First-principles data

- cubic CoS in F-43m: PET-OMat-S (machine-learned potential) maximum phonon frequency at Γ (simulation cell) 391.1 cm^-1
- orthorhombic SnHfO4 in Pmmm: HISS calculated E_gap 5.09 eV
- MgZnSe2 in P3m1, -3% uniaxial strain along [0001]: HLE17 calculated E_gap 2.50 eV
- TiCu2 in Cmcm: r2SCAN+rVV10 average DOS within approximately ±0.4 eV of the Fermi level 0.534 states/eV per atom
- tetragonal NaIn3P2S2 in P-4m2: HSE mean atomic volume 26.4 Å3/atom
- tetragonal TiLi in P4/nmm: r²SCAN mean atomic volume 18.8 Å3/atom
- ZnPbF6 in R-3, +1% uniaxial strain along [1-100]: GGA-PBEsol min. optical phonon freq. at Γ (imag. as negative) 104.9 cm^-1
- tetragonal BaCaLa2Cu in P4/mmm: GGA-PBEsol calculated E_gap 0.00 eV
- orthorhombic NbIrRhPt in Pmmm: MACE-MPA-0 (machine-learned potential) ΔEf -0.59 eV/atom
- Zn2SnGeAs4 in I-4: GGA-PBEsol GH 35.35 GPa, VRH-averaged elastic modulus E 89.58 GPa, C11 95.55 GPa, C12 48.23 GPa, C13 48.28 GPa, C33 96.46 GPa
- tetragonal Gd3RhZn2 in P4/mmm: r²SCAN ΔEf -0.48 eV/atom
- monoclinic TlSbF6 in C2/m: HISS calculated minimum vertical band gap 6.132 eV
- wurtzite BeTe, ε_biax = +1.5% in the (11-20) plane: vdW-DF3-opt1 mean atomic volume 22.8 Å3/atom
- monoclinic Zr8AgAuIn2 in C2/m, ε_biax = +3% in the (001) plane: HISS+SOC average DOS within approximately ±0.4 eV of the Fermi level 0.750 states/eV per atom, average in-plane stress (tensile positive) -2.420 GPa
- tetragonal SnPb2CGe2 in I-4m2, strained +3.6% in shear between [001] and [110]: HSE average DOS within approximately ±0.2 eV of the Fermi level 0.176 states/eV per atom, total energy per atom referenced to zero strain 3.964 meV per atom, shearing stress 1.377 GPa
- K3TeH in Pm-3m: r²SCAN calculated density 2.684 g cm⁻³, average distance from each atom to its closest neighbor 2.890 Å, unit-cell parameter a 5.338 Å, mean bond length between the K site and its 2 nearest neighbours 2.669 Å [observed: a = 5.359 Å (powder X-ray diffraction)]